Simulation summary

orthorhombic Al2CoNi (Pmc2_1) by PBEsol => DOS within ~0.2 eV of E_F 0.648 states/eV per atom
δ-ZrH2 (Fm-3m) by PBE => mean atomic volume 9.2 Å³ per atom [measured: ZrH2 (I4/mmm): volume 9.13 Å³/atom (diffraction)]
hexagonal C2CrNb(11-20) slab (P-6m2), 5.8 Å thick by PBE (remark: doubtful) => average nearest-neighbour interatomic distance 1.973 Å, film thickness measured between the outermost atomic centers 4.448 Å, minimum nearest-neighbour distance 1.871 Å
orthorhombic InN3Sc2 (Immm), germanium substitutional on nitrogen (site 1 of 2), on 1 of 15 sublattice sites by PBE (remark: doubtful: the moment doesn't fit the electron count, so bands are partly filled on this k-mesh) => total spin magnetic moment of the cell 0.784 Bohr magnetons, largest local spin magnetic moment μ_spin 0.153 Bohr magnetons